trigonal ReSnS2Se2 (P3m1, #156), at a pressure of 1.5 GPa
functional: PBE+D3(BJ)
unit-cell edge length a: 3.472 angstrom
lattice parameter c: 11.65 angstrom
crystallographic density Dx: 7.199 g/cm3
mean nearest-neighbor separation: 2.537 angstrom
mean bond length between the Sn site and its 6 nearest neighbours: 2.634 angstrom

rock-salt barium sulfide (Fm-3m, #225), +2% axial strain along [110] at fixed cross-section
functional: PW91
remark: without LO-TO splitting
highest Γ-point phonon frequency: 141 cm⁻¹
experiment: unstrained BaS (Fm-3m): highest zone-centre phonon 150 cm⁻¹ (infrared reflection TO mode)

CuPt-ordered Al0.5Ga0.5As (R3m, #160)
functional: PBE+D3(BJ)
remark: doubtful: it includes the strain energy of another functional's geometry
E − E(P-4m2 ordering): -0.705 meV atom⁻¹

hcp germanium (P63/mmc, #194)
functional: DFT-PBE
V/N: 19.9 Å³ per atom
experiment: Ge (Fd-3m): volume 22.64 Å³/atom (298 K, diffraction)

rhombohedral KH3F4 (R-3c, #167), under uniaxial strain of +1.5% in the [1-100] direction
functional: HSE06@PBE
theoretical energy gap: 9.57 eV

hexagonal NbCu2 (P6422, #181), at a pressure of 4.5 GPa
functional: DFT-PBE
V/N: 14.0 Å³ per atom

orthorhombic Fe2Pt3Ni3 (Pmmm, #47)
functional: EAM (force field)
remark: without LO-TO splitting
highest Γ-point phonon frequency: 267 cm⁻¹

hexagonal HfVN2 (P-6m2, #187), ε_biax = +1.2% in the (0001) plane
functional: DFT-r2SCAN
V/N: 10.3 Å³ per atom

tetragonal Al2CoCu (P4/mmm, #123), under uniaxial strain of +2.4% in the [110] direction
functional: DFT-PBE
DOS within ~0.2 eV of EF: 0.532 states/eV per atom
⟨vF⟩: 4.184 10⁵ m/s

orthorhombic ZrTa3Si4 (Pmm2, #25)
functional: PET-MAD-S 1.6 (machine-learned potential)
ΔEf: -0.30 eV per atom

AuPd3In4 (P3m1)
functional: MACE-MPA-0 (machine-learned potential)
wavenumber of the lowest-lying optical phonon at the Brillouin zone centre (negative if imaginary): 20.56 cm⁻¹

monoclinic ordered W0.5Mo0.5Ge0.75Si1.25 (Pm, #6), under uniaxial strain of +3% in the [010] direction
functional: DFT (LDA)
remark: doubtful: the average over energy may be far from the value at the Fermi level itself, and can even change the other way
DOS within ~0.4 eV of EF: 0.171 states/eV per atom